Simulation summary

Compound, Space group, System, lab value, Functional, Remark, Result
SnSSe, No. 156, "neutral S-on-Sn antisite (site 3 of 4), periodic cell with 36 atoms", "SnSSe (alloy, P-3m1): band gap 1.59 eV (nanostructure, diffuse reflectance)", GW (G₀W₀@PBE), -, calculated largest gap near E_F 1.304 eV; calculated energy gap between occupied and unoccupied states 1.304 eV
CuSiO3, No. 51, "Mo-on-Cu substitution, 1 out of 6", "undoped CuSiO3 (dehydrated dioptase, R-3): band gap 3.52 eV (powder, 300 K, UV-VIS reflectance)", DFT-r2SCAN, not the ground state, calculated largest gap near E_F 0.786 eV; calculated energy gap between occupied and unoccupied states 0.000 eV
Pb2GeBr6, No. 162, "neutral Pb-on-Br antisite, periodic cell with 27 atoms", -, DFT-HSE06, -, calculated largest gap near E_F 1.167 eV; calculated energy gap between occupied and unoccupied states 0.000 eV
Ga6AlP5As2, No. 1, "Si-on-Ga substitution (site 5 of 6), 1 out of 12", -, DFT-r2SCAN, -, calculated largest gap near E_F 1.380 eV; calculated energy gap between occupied and unoccupied states 0.000 eV
GdVO4, No. 141, -, -, DD-RSH-CAM, -, calculated largest gap near E_F 5.846 eV; calculated energy gap between occupied and unoccupied states 5.846 eV; largest single-site spin moment (m_max) 6.920 Bohr magnetons
MgCdHg2Te4, No. 111, -, -, DFT-HSE06, -, calculated largest gap near E_F 1.118 eV; calculated energy gap between occupied and unoccupied states 1.118 eV
Mg2Zn3S4Se, No. 8, "neutral Zn monovacancy (next to 3 S and 1 Se), periodic cell with 30 atoms", -, WC, "doubtful: the moment doesn't fit the electron count, so bands are partly filled on this k-mesh", calculated largest gap near E_F 2.142 eV; calculated energy gap between occupied and unoccupied states 0.000 eV
CaMn2SnO6, No. 146, -, -, HISS, -, calculated largest gap near E_F 2.723 eV; calculated energy gap between occupied and unoccupied states 2.723 eV; largest single-site spin moment (m_max) 4.367 Bohr magnetons
Ag4TeO4S, No. 198, -, -, DFT-r2SCAN, -, calculated largest gap near E_F 1.268 eV; calculated energy gap between occupied and unoccupied states 1.268 eV
HfS2, -, "Ti-on-Hf substitution in a sheet, Ti doping level: 6.25%", -, DFT-r2SCAN, -, calculated largest gap near E_F 1.400 eV; calculated energy gap between occupied and unoccupied states 1.400 eV
Pb2CoTeO6, No. 12, -, "Pb2CoTeO6 (monoclinic ordered double perovskite, P21/c): ordered moment 2.43 μB (for Co, 5 K, neutron powder diffraction)", B1WC, -, calculated largest gap near E_F 2.638 eV; calculated energy gap between occupied and unoccupied states 2.638 eV; largest single-site spin moment (m_max) 2.703 Bohr magnetons
NaLiH2S2, No. 5, -, -, DFT-HSE06, -, calculated largest gap near E_F 4.485 eV; calculated energy gap between occupied and unoccupied states 4.485 eV
HfS3, No. 11, "Ga-on-S substitution (site 2 of 3), 1 out of 24", "undoped HfS3 (ZrSe3 type, P21/m): optical gap 2.8 eV (optical absorption)", HSE06+D3(BJ), -, calculated largest gap near E_F 0.655 eV; calculated energy gap between occupied and unoccupied states 0.000 eV
LiLa2FeO6, No. 148, "Bi-on-Fe substitution, 1 out of 4", -, vdW-DF-C09, not the ground state, calculated largest gap near E_F 0.810 eV; calculated energy gap between occupied and unoccupied states 0.810 eV
Ga6Al2NP7, No. 6, "neutral Ga monovacancy (site 4 of 6), periodic cell with 32 atoms", -, DFT-HSE06, doubtful, calculated largest gap near E_F 0.663 eV; total spin moment per cell 1 Bohr magnetons
Sc2ZnVO6, No. 1, "N-on-O substitution (site 3 of 6), 1 out of 18", -, DFT-HSE06, -, calculated largest gap near E_F 2.912 eV; calculated energy gap between occupied and unoccupied states 2.912 eV; total spin moment per cell 2 Bohr magnetons; largest single-site spin moment (m_max) 0.800 Bohr magnetons